Formula, Space group, System, Theory, Formation energy [eV/atom], lab value
indium hydroxide, Cc, -, DFT-PBEsol, -1.3, "In(OH)3 (cubic, Im-3): formation enthalpy = -916 kJ/mol"
LiBaP7, P-1, -, DFT-r2SCAN, -0.5, -
Sr2GaOsO6, P4/mmm, -, DFT-r2SCAN, -2.2, -
NaZrSbO, P4/nmm, -, DFT-r2SCAN, -1.6, -
CsReBr4, C2/c, -, r²SCAN+rVV10, -0.8, "Cs2Re2Br8 (phase not stated): formation enthalpy = -1171 kJ/mol (from heat of oxidation in aqueous bromate, solution calorimetry)"
BaMoSi2O6, I4/m, -, r²SCAN+U, -2.9, -
FeIr, P4/mmm, no spin, DFT-r2SCAN, 0.3, -
SrPb2I6, P-31m, -, r²SCAN+rVV10, -1.1, -
CuRhSe2, P-3m1, -, r²SCAN+rVV10, -0.3, -
Sc3HfGeSi7, Pmm2, -, DFT-r2SCAN, -0.5, -
LuBiF6, P-6, -, DFT-HSE06, -3.3, -
Hf4SnB4S, P-6m2, -, DFT-PBE, -1.0, -
FeBe3, P63/mmc, -, DFT-r2SCAN, -0.1, -
barium chromate, I4_1/a, -, DFT-PBE, -2.4, BaCrO4 (Pnma): formation enthalpy = -2.498 eV per atom
CrSeI, I4_1md, -, DFT-r2SCAN, -0.7, -
lithium thioantimonate, Pmn2_1, -, DFT-PBE, -0.9, -
MgFe2O3, P-3m1, -, DFT-HSE06, -1.9, -
brannerite-type cadmium metavanadate, -, -, r²SCAN+rVV10, -2.3, -
Ca4Fe3TaO12, P-1, -, r²SCAN+U, -2.6, -
NaHgO, P4/nmm, -, DFT-HSE06, -0.8, -
Cs2K3AgAs2, R-3m, -, r²SCAN+rVV10, -0.5, -
AgO2, R-3m, -, DFT-r2SCAN, 0.0, -
C2H9N5Cl2, P21/c, -, r²SCAN+rVV10, -0.5, -
B2SeS2, P2_1/m, -, r²SCAN+rVV10, -0.3, -
CmWO3N, P-1, -, r²SCAN+rVV10, -2.5, -
Mn2NiPt, P4/mmm, -, DFT-r2SCAN, -0.5, -
VB4, Immm, -, DFT-PBE, -0.3, -
PdSeS, P2_1/c, -, r²SCAN+rVV10, -0.3, -
TiMo2Mn4Al, R-3m, -, DFT-r2SCAN, 0.0, -
NaRuO3, Pnna, -, DFT-r2SCAN, -1.3, -
FeTiF6, P-1, -, r²SCAN+U, -3.2, -
potassium metavanadate, C2/c, -, r²SCAN+U, -2.4, "KVO3 (orthorhombic, Pbcm): formation enthalpy = -1170 kJ/mol"